First-principles data

Crystal & Symmetry & Case & Theory & Remark & Result & measured \\
\hline
WAl5 & P6322 & (10-10)-oriented surface, d_slab = 8.5 Å & revPBE & doubtful: it includes the strain energy of another functional's geometry & E_surf 2.03 J/m2 & - \\
NbRu3O8 & Cmmm & neutral Ru vacancy (site 2 of 2), 24-atom cell, from the pure elements & r2SCAN & doubtful: it includes the strain energy of another functional's geometry & formation enthalpy 3.39 eV & - \\
magnesium phosphide & P-3m1 & (0001)-oriented surface, d_slab = 13.0 Å & PBE & - & CBM depth below vacuum 2.13 eV & - \\
VMoH & Cm & (010)-oriented surface, d_slab = 7.9 Å & PBE & - & work function 3.97 eV & - \\
MoSeS & P-3m1 & sheet, 2 layers & PET-MAD-S 1.6+D3(BJ) (machine-learned potential) & - & cleavage energy E_cl 0.48 J/m2 & - \\
Cd3AlGaSnO8 & Cm & - & PBE & - & electron band mass 0.18 m0 & - \\
Fe5Ni3B4 & Pm & - & PBE & - & V/N 9.0 Å^3/atom & - \\
CsCl-type CsI & Pm-3m & (110) surface, 15.9 Å film & PBEsol & - & computed minimum direct band gap 3.462 eV & bulk CsI (Pm-3m): optical gap 5.88 eV (9 K, three-photon spectroscopy) \\
Al3GaTe2Se2 & C2 & - & LDA & - & average DOS within approximately ±0.4 eV of the Fermi level 0.108 states/eV per atom & - \\
silicon carbide & R-3m & (11-20)-oriented surface, d_slab = 6.1 Å & LDA & - & E_surf 2.74 J/m2 & SiC (hexagonal, P63mc): mean surface energy 3 J/m² \\
magnesite (magnesium carbonate) & R-3c & B_C center, 12.5% B doping & LDA & - & computed largest energy gap near the Fermi level 4.696 eV; computed HOMO-LUMO energy gap ΔE_HL 0.161 eV & - \\
B-Nb2O5 & C2/c & Sn substituting for Nb, 1 in 8 & PBE & - & cell parameter a 13.02 Å; unit-cell edge length b 4.933 Å; c-axis length 5.650 Å; average distance from the impurity site to the 6 nearest atoms 2.081 Å; per-atom volume change ΔV/V_0 1.362 % & - \\